Computed values

We ran r2SCAN+rVV10 on cubic Li2MgCl4 (Fd-3m) and found that its magnetic moment per atom is 0.00 Bohr magnetons per atom. We ran DFT-HSE06 on triclinic Ca2MgTeO6 (P-1) and found that its formation enthalpy is -2.32 eV atom⁻¹. When hexagonal CuBe4AlO6 (P6_3/mmc) is calculated with r2SCAN+U, the atomic volume is 7.8 A^3/atom. We ran a learned potential, on a structure that the potential relaxed and DFT didn't on orthorhombic Ti2CBi (Pmmn) and found that its MLIP-relaxed volume (no DFT relaxation) is 17.39 A^3/atom, its formation energy from a machine-learning potential on its own relaxed structure without DFT relaxation is -0.612 eV atom⁻¹ and its machine-learned force field energy above the hull of competing phases (MLFF-optimised geometry, not optimised by DFT) is -16 meV per atom. We ran r2SCAN+rVV10 on trigonal KB5C (P3_1) and found that its formation enthalpy is -0.18 eV atom⁻¹. We ran DFT-r2SCAN on Nb2N3 (P42/nmc) and found that its bulk elastic modulus is 330 GPa. In experiments on Nb2N3 (Pnma), the bulk modulus is 300 GPa (compression in a diamond anvil cell). We ran DFT-r2SCAN on trigonal Sr4AgTe5 (P3m1) and found that its bulk elastic modulus is 34 GPa. We ran DFT-r2SCAN on tetragonal YHfAg6 (P4mm) and found that its bulk elastic modulus is 100 GPa. We ran RPBE on rhombohedral Sn2SbTe(0001) (R-3m) and found that its RPBE adsorption energy of CO is -0.01 eV, its RPBE adsorption energy of COOH is 0.38 eV and its RPBE adsorption energy difference (CO minus COOH) is -0.39 eV. We ran DFT-r2SCAN on orthorhombic ZrSb (Cmcm) and found that its atomic volume is 24.1 A^3/atom. When orthorhombic V3GaC(011) (Cmcm) is calculated with DFT-r2SCAN, the work function Φ is 4.21 eV. When tetragonal LiCa7Te8F48(101) (I4mm) is calculated with DFT-r2SCAN (remark: perhaps lowered by a distortion), the surface energy per unit area is 0.16 J/m2.